Calculated properties

r2SCAN gives Ir2Zn6Ga in C2/m a Vzz(Ir) of -10.9 ×10²¹ V/m², an Ir quadrupolar asymmetry parameter ηQ of 0.69, an Ir quadrupolar coupling magnitude of 216 MHz and a highest nuclear quadrupole resonance frequency of iridium of 116 MHz.

r2SCAN + SOC gives HfFeCo2 in R-3m a MAE density of -0.48 MJ/m³ and an anisotropy energy E_ani of -0.054 meV per magnetic atom.

r2SCAN gives Ba3Sr3Ag2In in P-62m an In quadrupolar coupling magnitude of 155 MHz and a highest nuclear quadrupole resonance frequency of indium of 25.9 MHz.

r2SCAN gives CrSb2 in P-1 a Cr 3d partial density of states at the Fermi level per eV per Cr atom of 0.21, a Sb 5s partial density of states at the Fermi level per eV per Sb atom of 0.016 and a Sb 5p partial density of states at the Fermi level per eV per Sb atom of 0.12.

HSE06 predicts that N on Se's site in rhombohedral Bi2Se3 in R-3m (site 6c at 0 0 0.21) has a (3+/−) transition level above the valence band of 0.21 eV and a (3+/−) transition level below the conduction band of 0.66 eV.

r2SCAN + SOC predicts that ScZrMnCo3 in R3m has a MAE density of 0.081 MJ/m³ and an anisotropy energy E_ani of 0.011 meV per magnetic atom.

r2SCAN+rVV10 with HSE06 band edges predicts that P-3m1 PtTe2(0001) on Fm-3m PbS(100) (remark: this method failed a lab check: a barrier's change between two metals on one substrate) has an n-SBH of 0.19 eV and a p-SBH of 0.11 eV.

r2SCAN predicts that LiOsWO6 in P4_2nm has an Os quadrupolar coupling magnitude of 127 MHz, a highest nuclear quadrupole resonance frequency of osmium of 64.1 MHz and a W quadrupolar asymmetry parameter ηQ of 0.28.

r2SCAN predicts that AgPd2AuO4 in P2/m has a Vzz(Au) of -26.8 ×10²¹ V/m², an Au quadrupolar asymmetry parameter ηQ of 0.36, an Au quadrupolar coupling magnitude of 355 MHz and a highest nuclear quadrupole resonance frequency of gold of 181 MHz.

r2SCAN predicts that gold-197 Mössbauer spectra of Ba2AuGe3 in Fmmm has an Au quadrupole splitting of 3.64 mm/s, a Vzz(Au) of 34.3 ×10²¹ V/m² and an Au quadrupolar asymmetry parameter ηQ of 0.04.

HSE06 predicts that antisite Se on the Pb sublattice in clausthalite (PbSe) has a (2+/0) transition level above the valence band of 0.06 eV, a (2+/0) transition level below the conduction band of 0.66 eV, a (0/2−) transition level above the valence band of 0.21 eV and a (0/2−) transition level below the conduction band of 0.51 eV.

r2SCAN predicts that the 197Au Mössbauer spectrum of Sc5Rh6Au in Immm has an Au quadrupole splitting of 0.41 mm/s, a Vzz(Au) of 3.70 ×10²¹ V/m² and an Au quadrupolar asymmetry parameter ηQ of 0.51.

r2SCAN + SOC gives Ni12PtSb3 in P4/mmm a MAE density of 0.058 MJ/m³ and an anisotropy energy E_ani of 0.014 meV per magnetic atom.

r2SCAN + SOC gives TiFe2Al5 in I4/mmm a MAE density of -0.53 MJ/m³ and an anisotropy energy E_ani of -0.19 meV per magnetic atom.

r2SCAN+D3 predicts that MgCu2 in Fd-3m has an elastic constant C33 of 157 GPa, an elastic constant C44 of 52.6 GPa and an elastic constant C66 of 52.6 GPa. When it is measured, the C44 is 42.3 GPa.

r2SCAN with HSE06 band edges gives interstitial Se in Mg6Se5S in C2/m (in the growth that favours it most) (remark: further charges may be stable) a formation energy E_f of the defect with charge 0 for a Fermi level at the top of the valence band of 2.21 eV and a formation energy E_f of the defect with charge -2 for a Fermi level at the top of the valence band of 8.66 eV.

r2SCAN with HSE06 band edges predicts that a substitutional Ni impurity at the Ge site in Na4GeO4 in P-1 (at the chemical potential limit most favorable to the defect) has a formation energy E_f of the defect with charge 0 for a Fermi level at the top of the valence band of 0.35 eV.

HSE06 + SOC gives electrons in half-Heusler VRuSb in F-43m a thermoelectric power (TEP) at 900 K with doping of 1e+18 per cubic centimetre of -295 μV K⁻¹, a thermoelectric power (TEP) at 900 K with doping of 1e+19 per cubic centimetre of -582 μV K⁻¹, a thermoelectric power (TEP) at 900 K with doping of 1e+20 per cubic centimetre of -399 μV K⁻¹ and a thermoelectric power (TEP) at 900 K with doping of 1e+21 per cubic centimetre of -212 μV K⁻¹.

r2SCAN+rVV10 with HSE06 band edges gives the orthorhombic P2O5 (100)/cubic PbSe (110) interface (remark: this method missed its lab check) a conduction band offset Ec(P2O5) − Ec(PbSe) of 1.18 eV.

r2SCAN gives the 193Ir Mössbauer spectrum of TaIrAl in I4mm an Ir quadrupole splitting of 0.36 mm/s, a Vzz(Ir) of 2.30 ×10²¹ V/m² and an Ir quadrupolar asymmetry parameter ηQ of 0.00.

r2SCAN with HSE06 band edges predicts that a Ta interstitial in ferroelectric LiTaO3 (at the chemical potential limit most favorable to the defect) has a formation energy E_f of the defect with charge +1 for a Fermi level at the top of the valence band of -0.76 eV.

r2SCAN + SOC predicts that Ge7Si25 in P1 (remark: The undoped crystal's own electrons and holes change the coefficient by 10 μV/K or more up to 10¹⁹ per cm³ at 900 K, and the second set's often at heavier doping and lower temperature too. Those values hang on the gap, and on giving electrons and holes the same relaxation time. r2SCAN usually makes a gap too narrow. HSE06 gives these bands a gap of 1.04 eV) has a 300 K intrinsic carrier concentration of 2.1e+13 cm⁻³.

G₀W₀@r2SCAN, plus r2SCAN's shift by spin-orbit coupling gives PbVO3Cl in Pnma (after r2SCAN+rVV10 structural relaxation) a computed energy band gap of 3.51 eV. In the lab, it shows a band gap of 2.25 eV (powder, diffuse reflectance).

r2SCAN predicts that CuZrVS4 in Imma has a Ranganathan–Ostoja-Starzewski anisotropy index of 0.22.

r2SCAN with HSE06 band edges gives Ta on La's site in LaTa3O9 in C2/m (in the growth that favours it most) (remark: further charges may be stable) a formation energy with the Fermi level at midgap of -0.58 eV.

r2SCAN + SOC gives Fe2Si in Pnma a MAE density of 0.68 MJ/m³, an anisotropy energy E_ani of 0.073 meV per magnetic atom, an anisotropy field of 1.1 T, a hardness parameter κ of 0.60 and a theoretical (BH)_max of 469 kJ/m³.

r2SCAN with HSE06 band edges predicts that an O interstitial in scheelite-type CaSeO4 (equilibrated with the crystal's decomposition phases) has a formation energy E_f of the defect with charge +2 for a Fermi level at the top of the valence band of -0.12 eV.

r2SCAN with HSE06 band edges predicts that Mn on V's site in Sr2BiV3O11 in P-1 (site 2i at 0.14 0.11 0.84) has a (2+/+) double donor level above the valence band of 0.96 eV, a (2+/+) double donor level below the conduction band of 3.09 eV, a (+/0) donor level above the valence band of 1.54 eV, a (+/0) donor level below the conduction band of 2.51 eV, a (0/−) acceptor level above the valence band of 2.95 eV and a (0/−) acceptor level below the conduction band of 1.10 eV.

r2SCAN with HSE06 band edges gives Mn on Cu's site in BaCuSF in P4/nmm (in the growth that favours it most) a formation energy with the Fermi level at midgap of 1.08 eV.

r2SCAN gives Ti6IrGa5 in Immm a Vzz(Ir) of -23.9 ×10²¹ V/m², an Ir quadrupolar asymmetry parameter ηQ of 0.24, an Ir quadrupolar coupling magnitude of 471 MHz and a highest nuclear quadrupole resonance frequency of iridium of 238 MHz.

r2SCAN with HSE06 band edges predicts that a vacancy on the O sublattice in CaP4O11 in Cmce (on the 16g position, fractional coordinates 0.13, 0.15, 0.6) (remark: further charges may be stable) has a (2+/0) transition level above the valence band of 1.56 eV and a (2+/0) transition level below the conduction band of 5.84 eV.

r2SCAN predicts that gold-197 Mössbauer spectra of Mg5RhAu2In2 in P4/mbm has an Au quadrupole splitting of 0.97 mm/s, a Vzz(Au) of 8.63 ×10²¹ V/m² and an Au quadrupolar asymmetry parameter ηQ of 0.59.